Simulation summary

[r²SCAN+rVV10] Bi1 Sb5 (Cc, monoclinic): average volume per atom = 31.6 A^3/atom
[r²SCAN+rVV10] AuSeBr (Pnma): average volume per atom = 25.9 A^3/atom; vs observed: volume 25.44 Å³/atom (diffraction)
[r2SCAN] O1 S1 Sr1 Zn1 (Cmcm, orthorhombic): average volume per atom = 17.6 A^3/atom
[r2SCAN] NbV4B6 (Cmmm): average volume per atom = 9.1 A^3/atom